Computed values

- Zn₂SiO₄ (space group I4̄2m): HLE17 mean electron effective mass 0.42 electron masses
- PbSb2O6-type CaSb2O6 (space group P-31m), -4.5% biaxial strain in the (0001) plane: PBEsol strain normal to the (0001) plane 4.854 %
- RbCrS₂ (space group R3m): SCAN net magnetic moment 0.75 μB per atom
- Si₄Ge₃C (space group P4̄3m): AM05 volume 18.1 Å³ per atom
- HfZr₃C₄ (space group Pm3̄m), in the HfNb₃C₄ lattice: WC calculated band gap 0.00 eV
- Li₂TlPO₄ (space group I4̄2m): MACE-MPA-0 (machine-learned potential) volume 13.1 Å³ per atom
- HfSnO₄ (space group Cmmm), (001)-plane biaxial strain: -0.5%: r2SCAN energy relative to the unstrained cell 0.831 meV/atom, mean in-plane stress, positive in tension -1.865 GPa
- Sc5Al2N7 (space group R-3m): PET-OMAD-S (machine-learned potential) lowest optical phonon at the zone centre (negative if imaginary) 90.69 cm⁻¹, mean lattice thermal conductivity at 300 K 18.00 W/(m K), lattice thermal conductivity across the c axis at 300 K 18.60 W/(m K), lattice thermal conductivity along the c axis at 300 K 16.79 W/(m K), mean lattice thermal conductivity at 300 K with a single isotope of each element 18.00 W/(m K)
- MgYCuZn (space group F4̄3m): PBEsol lowest optical phonon at the zone centre (negative if imaginary) 100.7 cm⁻¹
- In2Ga4AlP7 (space group Imm2), -2% uniaxial strain along [100]: r2SCAN calculated band gap 1.63 eV
- RhPdZn₂ (space group P4/mmm): PET-OMAD-S (machine-learned potential) shear modulus (Hill average) 67.99 GPa, Young's modulus (Hill average) 179.7 GPa, elastic constant C11 277.4 GPa, elastic constant C12 84.72 GPa, elastic constant C13 143.9 GPa, elastic constant C33 207.6 GPa
- BaZnO2 (space group Cmcm), at 8 GPa: r2SCAN (remark: doubtful: differences from other cells or methods may come from unequal k-meshes, smearings or other settings) lowest optical phonon at the zone centre (negative if imaginary) 35.83 cm⁻¹
- Mg₃HgS₄ (space group P4̄3m), +3% equibiaxial strain in (110), other strain components zero: PBEsol (remark: without LO-TO splitting) highest zone-center phonon frequency 310 cm⁻¹
- VSnS₂Se₂ (space group P3̄m1): r2SCAN+rVV10 (remark: without LO-TO splitting) highest zone-center phonon frequency 373 cm⁻¹
- B₅Al₃P₅As₃ (space group P3m1): HSE06 calculated smallest direct gap 0.877 eV
- BaAs2Sb (space group C2/m): PBEsol bulk modulus 35 GPa
- CaSnAs₂O₈ (space group C2/m): HSE06 formation energy -1.77 eV per atom
- SrNbOsGa (space group F-43m): r2SCAN formation energy 0.26 eV per atom
- gamma-CuTi-type TiAg: EAM (force field) volume 17.7 Å³ per atom [measured: TiAg (P4/mmm): volume 17.17 Å³/atom (diffraction)]
- LaYO₃ (space group P3̄m1), +2% uniaxial strain parallel to [0001]: r2SCAN mean transverse strain -0.487 %
- Y₄Rh₃Pd (space group P4/mmm): r2SCAN volume 20.3 Å³ per atom
- RbZnGaBr₆ (space group P312): HSE06 lowest optical phonon at the zone centre (negative if imaginary) 44.75 cm⁻¹
- KRbIn₂As₂O (space group Cm), strained +0.75% in shear between [010] and [100]: r2SCAN energy relative to the unstrained cell 0.094 meV/atom, shear stress 0.150 GPa
- MoPt₂Ag (space group P4/mmm): AM05 calculated band gap 0.00 eV
- D022 TaAl₃ (space group I4/mmm), +2% equibiaxial strain in (001), other strain components zero: HSE06 density of states within about 0.2 eV of the Fermi level 0.110 states/eV per atom, energy relative to the unstrained cell 13.83 meV/atom, mean in-plane stress, positive in tension 6.724 GPa
- Bi₄Sb₂S₃ (space group P3̄m1): HSE06+D3(BJ) lowest optical phonon at the zone centre (negative if imaginary) -39.40 cm⁻¹
- Sr₂AgAuO₄ (space group C2/m), (100)-plane biaxial strain: +1%: LDA energy relative to the unstrained cell 1.323 meV/atom, mean in-plane stress, positive in tension 1.436 GPa
- hexagonal diamond Si (space group P6₃/mmc), (0001)-plane biaxial strain: +1.5%: LDA lowest optical phonon at the zone centre (negative if imaginary) 95.83 cm⁻¹
- Au₂CuSn (space group R3m): TM volume 18.3 Å³ per atom
- Hg₄Se₃Te (space group R3̄m): MS1 (remark: doubtful: it includes the strain energy of another functional's geometry) formation energy -0.04 eV per atom
- TaTi₃S₄Se₄ (space group P3m1): r2SCAN+D3(BJ) density of states within about 0.4 eV of the Fermi level 0.488 states/eV per atom, shear modulus (Hill average) 21.61 GPa, Young's modulus (Hill average) 55.70 GPa, elastic constant C11 155.7 GPa, elastic constant C12 51.39 GPa, elastic constant C13 13.78 GPa
- Sn₂S₃Se (space group P1̄), +1.6% equibiaxial strain in (100), other strain components zero: CHGNet 0.3.0+D3(BJ) (machine-learned potential) (remark: without LO-TO splitting) highest zone-center phonon frequency 264 cm⁻¹